Calculated properties

Crystal  Symmetry  System  Theory  Remark  Result  experiment
Be<sub>2</sub>SiS<sub>4</sub>  P2<sub>1</sub>, No. 4  -  r2SCAN+rVV10  -  crystal density 2.43 g/cm^3; formation energy with respect to competing phases 36 meV/atom; cohesive energy (E<sub>coh</sub>) 4.54 eV/atom  -
SrBe4ZrO7  P63mc  temperature: 300  r²SCAN  -  phonon thermal conductivity along the c axis at 300 K from r2SCAN Boltzmann transport calculations 7.27 W/m-K; r2SCAN-calculated κ<sub>ph</sub>/CLTE at T = 300 K 1.19 MW/m  -
AlSr<sub>2</sub>BaP<sub>3</sub>  Cmce, No. 64  (001)-oriented surface  r2SCAN+rVV10  -  ionization potential 3.05 eV  -
α-LiAlO2  R-3m  -  r²SCAN  -  crystal density 3.42 g/cm^3; formation energy with respect to competing phases -82 meV/atom; cohesive energy (E<sub>coh</sub>) 5.68 eV/atom  density = 3.41 g/cm³ (α)
AlMgAsSe  Pmm2, No. 25  temperature: 300  Boltzmann equation in the hybrid HSE06  -  average lattice thermal conductivity at 300 K (HSE06) 16.2 W/m-K; smallest eigenvalue of κ<sub>lat</sub> (HSE06, phonon BTE, T = 300 K) 11.75 W/m-K; max-to-min anisotropy ratio of the phonon thermal conductivity at 300 K from HSE06 BTE calculations 1.83; HSE06-BTE average phonon linewidth normalized by frequency at 300 K 0.49 %; proportion of lattice thermal conductivity due to interband phonon tunnelling at 300 K (Boltzmann transport, HSE06) 1.89 %  -
TcSi  P-6m2, No. 187  spin-orbit: if heavy  phonons alone in r2SCAN, at 300 K  -  electron-phonon resistivity ρ<sub>e</sub>-ph at T = 300 K 16.49 μΩ-cm; electron mean free path λ at 300 K (r2SCAN, with any SOC correction) 8.5 nm  -
Ga<sub>2</sub>CaO<sub>4</sub>  P2<sub>1</sub>/c, No. 14  -  r²SCAN  -  formation energy -2.45 eV/atom  -
Sn<sub>4</sub>In  P6/mmm, No. 191  (11-20)-oriented surface  PBEsol  -  work function Φ 4.11 eV  -
BeGaAsTe  P3m1  -  r2SCAN+rVV10  -  G-modulus 44 GPa; Young modulus 108 GPa  -
ScAgTe<sub>2</sub>  R-3m, No. 166  (0001)-oriented surface  r²SCAN  perhaps lowered by a distortion  surface energy per unit area 0.26 J m⁻²  -
half-Heusler CoNbGe  -  -  r²SCAN  -  formation energy -0.51 eV/atom  -
Lu3SnSe2  Immm  -  r²SCAN  -  ρ(300 K) 24.3 μΩ-cm  -
HoK<sub>2</sub>F<sub>5</sub>  Pnma, No. 62  -  r2SCAN0  4f moments left out  total magnetic moment per atom 0.00 Bohr magnetons per atom  -
Ba2FeScO6  P63mc  -  r2SCAN+U  -  calculated Kane energy parameter of the lowest vertical band-to-band transition 0.01 eV; calculated absorption onset offset E<sub>onset</sub> − E<sub>g</sub> 0.29 eV; Δn at 589 nm 0.285; refractive index at 589 nm 3.03  -
CaTiO3  R-3c  (01-18) surface  r²SCAN  -  surface energy per unit area 1.23 J m⁻²  -
NaLiYScSeS3  R-3m  -  HSE06  -  calculated E<sub>g</sub>^dir 3.25 eV  -
W<sub>2</sub>FeSrBa<sub>4</sub>O<sub>12</sub>  C2/m, No. 12  -  r2SCAN+U  -  volume per atom 14.8 A^3/atom  -
BeAl4Te7  P21  -  G₀W₀@r2SCAN  -  calculated difference between the direct and fundamental G0W0 band gaps without excitonic effects 0.07 eV  -
SiO<sub>2</sub>  I-42d, No. 122  element: O  r2SCAN, harmonic  -  min. optical phonon freq. at Γ (DFT-r2SCAN, neg. if imag.) 142 1/cm; frequency of the top phonon branch at Γ at the r2SCAN level, ignoring LO-TO splitting 1130 1/cm; minimum r2SCAN phonon frequency at cell-doubling zone-boundary points (negative if imaginary) 37 1/cm; wavenumber of the largest imaginary mode at the r²SCAN level (written as negative, 0 if absent) 0 1/cm; maximum phonon frequency (r2SCAN) 1236 1/cm; r2SCAN phonon frequency averaged over all modes 568 1/cm  SiO2 (P42/mnm): highest zone-centre phonon = 966.2 cm⁻¹ (Raman)
OF  C2/c, No. 15  (101)-oriented surface  r2SCAN+rVV10  -  surface energy per unit area 0.13 J m⁻²  -
Sm<sub>3</sub>Si<sub>6</sub>N<sub>11</sub>  P4bm, No. 100  -  r²SCAN  4f moments left out  total magnetic moment per atom 0.00 Bohr magnetons per atom  -
AlGaSe<sub>3</sub>  Cc, No. 9  -  r²SCAN  -  r2SCAN-calculated ε<sub>inf</sub> 6.18  -
MoMg<sub>3</sub>O<sub>6</sub>  R3, No. 146  -  AMSET without the carriers' screening of phonons (r2SCAN's bands fitted to HSE06's, with spin-orbit coupling)  -  AMSET electron drift mobility at T = 900 K 0.0 cm²/Vs; maximum n-type power factor at 900 K (AMSET) 2.0 μW/(cm K²); AMSET-predicted Seebeck coefficient α at 900 K for 10¹⁹ cm⁻³ electron doping -630 μV/K; zT_max (n-type, 900 K, assumed κ<sub>lat</sub>) 0.17; electron drift mobility along the second-best axis at T = 900 K from AMSET 0.0 cm²/Vs; electron POP scattering rate at 900 K (undoped crystal) 1003.6 per ps  -
RuYSi<sub>3</sub>  I4mm, No. 107  -  anisotropic Eliashberg theory in PBEsol  -  anisotropic Eliashberg T<sub>c</sub> 2.4 K  -
KTiAs  P4/nmm  -  r2SCAN+rVV10  -  crystal density 3.59 g/cm^3; formation energy with respect to competing phases 113 meV/atom; cohesive energy (E<sub>coh</sub>) 3.67 eV/atom; Fermi-level density of states 0.28 per eV per atom  -
Nb<sub>2</sub>TaHfC<sub>3</sub>N  P4/mmm, No. 123  -  r2SCAN with the coupling to phonons  -  Sommerfeld constant γ from r2SCAN 14.67 mJ/(mol K²)  -
AuCuTl<sub>2</sub>O<sub>2</sub>  F222, No. 22  (100)-oriented surface  r2SCAN+U  -  surface energy per unit area 0.23 J m⁻²  -
CuCdPt2O6  Cmmm  -  HSE06  -  calculated E<sub>g</sub>^dir 2.09 eV  -
V<sub>3</sub>Mg<sub>3</sub>BaTlO<sub>12</sub>  C2/c, No. 15  -  an optimally tuned hybrid (PBE-based)  -  SR exact-exchange weight from optimal tuning 50.0 %; WF spread Ω for the orbital used to tune the hybrid 2.51 Å²  -
Ni<sub>2</sub>BiO<sub>4</sub>  Fd-3m, No. 227  -  r2SCAN+DMFT at 600 K  -  resistivity change with the assumed scattering rate scaled by 0.1 38 %; electronic thermal conductivity κ<sub>e</sub> in the paramagnetic state at 600 K from DMFT 4.7 W/m-K; paramagnetic PF (DMFT, 600 K) 2.0 μW/(cm K²)  -
Y2TeS2  Immm  carriers: holes  full matrix elements in PBEsol, on HSE06's bands  -  μ<sub>p</sub> (full-matrix-element calculation) 37 cm²/Vs  -
CeBa<sub>2</sub>S<sub>4</sub>  Pbam, No. 55  (010)-oriented surface  r2SCAN+rVV10  -  surface energy per unit area 0.70 J m⁻²  -